DFT results

With r2SCAN+rVV10, we obtain for gamma-In2Se3 [P61] a highest mode slope of 3.4 cm-1/GPa, a highest mode Gruneisen parameter of 0.41, a least Gruneisen parameter of modes from 50 cm-1 of -0.2 and a bulk modulus of 27 GPa. Measurements on it find a bulk modulus of 28.2 GPa (powder, synchrotron X-ray diffraction to 3 GPa).